[PET-MAD-S 1.6 (machine-learned potential)] HfSnS4 (No. 115): volume per atom = 21.8 Å3/atom
[MACE-MPA-0 (machine-learned potential)] GeSi3C (R3m), +1.2% biaxial strain in the (0001) plane: volume per atom = 17.0 Å3/atom
[r2SCAN] Pb3ZrTi2O9 (No. 25), +1% equibiaxial strain in (010) (remark: doubtful): me* = 1.24 m_0
[MEAM (force field)] Pt2Mo-type VNi2, uniaxial [100] strain of -2% (remark: doubtful: it relaxed to a cell whose proportions differ from the given one's by over 8%): volume per atom = 12.0 Å3/atom [measured: unstrained VNi2 (Immm): volume = 11.57 Å³/atom (diffraction)]
[MACE-MPA-0 (machine-learned potential)] AlIn3SbN3 (No. 160) (remark: without LO-TO splitting): highest phonon wavenumber at q = 0 (without LO–TO splitting) = 538 cm⁻¹
[HSE06@PBE] Zn3HgSe4 (No. 6), -1% equibiaxial strain in (010): calculated band gap = 1.57 eV
[MACE-MPA-0 (machine-learned potential)] AlGaB2N4 (No. 38), uniaxial [001] strain of -1%: ΔE vs. the undeformed cell = 0.657 meV per atom, uniaxial normal stress (compression negative) = -2.529 GPa
[GW (G0W0@LDA)] wurtzite AlSb (No. 186), +2.4% equibiaxial strain in (0001): calculated band gap = 0.79 eV [measured: unstrained AlSb (zincblende, F-43m): band gap = 1.6 eV (0 K)]
[LAK] WSSe, isolated sheet, both in-plane lattice constants changed by +0.8% (remark: doubtful): E_vac − E_VBM = 5.17 eV
[PET-MAD-S 1.6 (machine-learned potential)] La3YC (No. 221): formation energy = -0.02 eV atom⁻¹
[PBE] KInSe2 (I-42d), +1% biaxial strain in the (001) plane: me* = 0.27 m_0
[PBEsol] clinopyroxene CaFeSi2O6, +2% equibiaxial strain in (100): calculated band gap = 0.16 eV
[r2SCAN+D3(BJ)-ATM] HfTiO4 (No. 26), -1.5% equibiaxial strain in (100): hole conductivity effective mass (directional harmonic mean) = 3.992 m_0
[MACE-MPA-0 (machine-learned potential)] CoRu2Si6 (Immm) (remark: without LO-TO splitting): highest phonon wavenumber at q = 0 (without LO–TO splitting) = 387 cm⁻¹
[PBEsol] Tl3AsS3 (No. 160), (11-20) biaxial strain, ε∥ = +2%, ε⊥ = 0: hole conductivity effective mass (directional harmonic mean) = 0.407 m_0, ΔE vs. the undeformed cell = 2.844 meV per atom, avg. in-plane stress (+ = tension) = 0.883 GPa
[PBEsol] TiTaAl4 (No. 74), +2.4% equibiaxial strain in (100): longest Ta bond length in the first coordination shell = 3.107 angstrom, strain along the (100) plane normal = -1.811 %
[RPBE] NiO, isolated sheet, uniaxial strain εyy = +2.4%, y in-plane and ⊥ shortest lattice vector: electronic density of states near the Fermi level (within about 0.2 eV) = 0.646 states/eV per atom, spin polarization near the Fermi level = -51.39 %, highest spin magnetic moment among all atomic sites = 1.038 μB, ΔE vs. the undeformed cell = 5.175 meV per atom, 2D uniaxial stress σ (positive in tension) = 1.815 N/m
[r2SCAN] BaPbHf2O6 (Pmm2): volume per atom = 14.3 Å3/atom
[PBE+D3(BJ)] WS3 (No. 221): D_calc = 4.626 g/cm³, mean nearest-neighbour distance = 2.325 angstrom, cell length a = 4.650 angstrom, smallest separation between any tungsten atom and another atom = 2.325 angstrom
[MACE-MPA-0 (machine-learned potential)] Fe4Pt5Ni7 (No. 115), +4.5% shear, axes [100] and [001]: ΔE vs. the undeformed cell = 9.823 meV per atom, shear stress τ = 5.450 GPa
[PBE+D3(BJ)] MoSSe (No. 187), uniaxial [0001] strain of -0.5%: cell length a = 3.210 angstrom, unit-cell parameter c = 12.32 angstrom, D_calc = 6.250 g/cm³, mean nearest-neighbour distance = 2.463 angstrom, minimum first-shell coordination distance d_min of S = 2.413 angstrom, longest S bond length in the first coordination shell = 2.413 angstrom
[HSE06@PBE] InPS4 (No. 82): calculated lowest direct bandgap = 3.569 eV [measured: band gap = 3.44 eV]
[PBE] PdCo2NiO4 (No. 10), (100) biaxial strain, ε∥ = -2.25%, ε⊥ = 0: mean nearest-neighbour distance = 1.854 angstrom, minimum first-shell coordination distance d_min of O = 1.825 angstrom, longest O bond length in the first coordination shell = 1.932 angstrom
[revPBE] Si3C2Ge (I-4m2) (remark: doubtful: it includes the strain energy of another functional's geometry): formation energy = 0.19 eV atom⁻¹
[MACE-MPA-0 (machine-learned potential)] MgAl (Imma): energy relative to the R-3m ordering = -7.642 meV per atom
[CHGNet 0.3.0 (machine-learned potential)] orthorhombic-I HfO2 (No. 61), (001) biaxial strain, ε∥ = +1.6%, ε⊥ = 0: ΔE vs. the undeformed cell = 8.603 meV per atom, avg. in-plane stress (+ = tension) = 7.080 GPa
[PET-OMAD-S (machine-learned potential)] Nb2CN (No. 156), -1.5% equibiaxial strain in (0001) (remark: doubtful: it relaxed to a cell whose proportions differ from the given one's by over 8%): avg. in-plane stress (+ = tension) = -3.558 GPa
[r2SCAN] chalcopyrite AgInS2 (I-42d), -3% biaxial strain in the (110) plane: volume per atom = 23.9 Å3/atom [measured: unstrained AgInS2 (I-42d): volume = 24.16 Å³/atom (diffraction)]
[r2SCAN] NiAs-type CrTe, uniaxial [11-20] strain of +1%: net spin moment = 2.00 μB per atom [measured: unstrained CrTe (hexagonal pyrrhotite structure, P63/mmc): saturation moment per atom = 1.2 μB (0 K)]
[PBEsol] MgZnO2 (No. 12): calculated band gap = 2.17 eV [measured: Mg0.5Zn0.5O (alloy): band gap = 4.5 eV (film, metastable solid solution)]
[rev-vdW-DF2] WMoO6 (No. 38): volume per atom = 12.7 Å3/atom
[r2SCAN] VOTe (No. 31), constrained to the TaOTe lattice: electronic density of states near the Fermi level (within about 0.2 eV) = 0.630 states/eV per atom, spin polarization near the Fermi level = 66.09 %, highest spin magnetic moment among all atomic sites = 1.533 μB